{"compound": "Ba5As3", "space_group": "P63/mcm, No. 193", "method": "DFT (r2SCAN)", "V/N [Å3/atom]": 37.8}
{"compound": "Pb15MgTe16", "space_group": "Im-3m", "method": "HSEsol", "V/N [Å3/atom]": 32.9}
{"compound": "WMo2O8", "space_group": "Cmmm, No. 65", "method": "r2SCAN+rVV10", "V/N [Å3/atom]": 13.2}
{"compound": "Ti4BC3", "space_group": "Pm-3m, No. 221", "method": "DFT (r2SCAN)", "V/N [Å3/atom]": 10.4}
{"compound": "ordered LaTe0.75S0.25", "space_group": "R-3m, No. 166", "method": "DFT (r2SCAN)", "V/N [Å3/atom]": 31.9}
{"compound": "Y2SbSe", "space_group": "R-3m, No. 166", "method": "DFT (r2SCAN)", "V/N [Å3/atom]": 26.9}
{"compound": "BaZnF4", "space_group": "Cmc21, No. 36", "method": "r2SCAN+rVV10", "V/N [Å3/atom]": 14.5, "experiment": "volume = 14.87 Å³/atom (200 K, diffraction)"}
{"compound": "LiEr3Ir2", "space_group": "P-3m1, No. 164", "method": "DFT (r2SCAN)", "V/N [Å3/atom]": 19.7}